compound; space group; case; experimental value; functional; volume per atom [Å^3/atom]
AlGaInP3; P3m1; -; -; GGA-PBEsol; 21.9
CdMgSe2; R3m; -; -; vdW-DF-cx; 27.9
LiKTe; P4/nmm; biaxially strained by +3% in the (001) plane; unstrained LiKTe (P4/nmm): volume 30.12 Å³/atom (diffraction); GGA-PBEsol; 30.1
PtCdF6; R-3; -; volume 13.82 Å³/atom (diffraction); PW91; 15.0
Zr2PbBaO6; Amm2; -; -; MACE-MPA-0 (machine-learned potential); 15.3
Au; Fm-3m; -; volume 16.96 Å³/atom (diffraction); SevenNet-0 (machine-learned potential); 18.1
GaAl3N4; Pm; -; -; r²SCAN; 10.6
W2TaN3; P-6m2; -; -; WC; 10.4